| formula | symmetry | functional | log moment slope with log volume | hydrostatic bulk modulus [GPa] | experiment |
|---|---|---|---|---|---|
| Ti1 V2 W1 | Fm3̄m, no. 225 | DFT-r2SCAN | 3.31 | 165 | - |
| Mn13Fe3 | Amm2 | DFT-r2SCAN | 0.70 | 87.5 | - |
| Ba2 H6 Ni1 O6 | P2₁/c, no. 14 | r²SCAN+U | 0.02 | 42.6 | - |
| Zr4TaFe5 | P4/mmm | DFT-r2SCAN | 2.42 | 147 | - |
| Al1 C2 Sb1 V4 | P6̄m2, no. 187 | DFT-r2SCAN | 5.84 | 164 | - |
| CoTi3V2(PO4)6 | P1 | r²SCAN+U | 0.00 | 134 | - |
| Fe1 Mn6 N2 Zn1 | P4/mmm, no. 123 | DFT-r2SCAN | 0.79 | 123 | - |
| Fe1 Mn2 Rh3 | P4/mmm, no. 123 | DFT-r2SCAN | 0.29 | 190 | - |
| F6 Hf1 Pd1 | Fm3̄m, no. 225 | DFT-r2SCAN | 0.01 | 83.3 | - |
| Ni1 Sr8 Zn2 | C2/m, no. 12 | r²SCAN+rVV10 | -0.35 | 14.5 | - |
| RbMnP | P4/nmm | r²SCAN+rVV10 | 0.18 | 27.1 | - |
| orthorhombic chrome carbide | - | DFT-r2SCAN | 4.53 | 230 | bulk modulus = 319 GPa (polycrystal, ultrasonic interferometry) |
| Mo2CoRh5 | Amm2 | DFT-r2SCAN | 1.46 | 277 | - |
| Ba6 Ca2 Sr3 | C2/m, no. 12 | DFT-r2SCAN | 0.04 | 9.7 | - |
| As1 Ga1 N2 V4 | P6̄m2, no. 187 | DFT-r2SCAN | 6.13 | 151 | - |
| marcasite cobalt disulfide | - | DFT-r2SCAN | 0.82 | 118 | CoS2 (cattierite, Pa-3): bulk modulus = 118.3 GPa (single crystal, linear P-V fit to 3.6 GPa, static compression) |
| Al3 Co2 Ni1 Zr3 | P6̄2m, no. 189 | DFT-r2SCAN | 2.97 | 143 | - |
| Fe3 Ir8 | C2/m, no. 12 | DFT-r2SCAN | 0.80 | 301 | - |
| Nb1 Sn6 V6 | P6/mmm, no. 191 | DFT-r2SCAN | 4.39 | 111 | - |
| Ca3 Cu2 Mn2 P4 | P3̄m1, no. 164 | DFT-r2SCAN | 0.40 | 72.6 | - |
| Sc2CoAuC | P4/mmm | DFT-r2SCAN | 2.98 | 133 | - |
| La2FeGe4 | Amm2 | DFT-r2SCAN | 0.63 | 74.2 | - |
| CeCuSb2 | P4/nmm | DFT-r2SCAN | 0.89 | 65.3 | - |
| Heusler Fe₂TiSn | - | DFT-r2SCAN | 1.69 | 131 | - |
| Fe6 Ga5 | C2/m, no. 12 | DFT-r2SCAN | 0.71 | 136 | - |
| Co4 Mo1 Ta1 | P3̄m1, no. 164 | DFT-r2SCAN | 1.73 | 216 | - |
| Mg1 Sb2 Y1 | P4/nmm, no. 129 | r²SCAN+rVV10 | -0.01 | 59.2 | - |
| Fe5 Ge3 Mn1 | P3̄1m, no. 162 | DFT-r2SCAN | 1.15 | 112 | - |
| Ga1 Mn2 Ti1 | Fm3̄m, no. 225 | DFT-r2SCAN | 1.22 | 85.5 | - |
| Ge1 Ni1 Rh2 | Fm3̄m, no. 225 | DFT-r2SCAN | 1.08 | 222 | - |
| half-Heusler MnNiSb | - | DFT-r2SCAN | 0.26 | 110 | - |
| Au2 Eu1 | Imma, no. 74 | DFT-r2SCAN | 0.01 | 65.5 | - |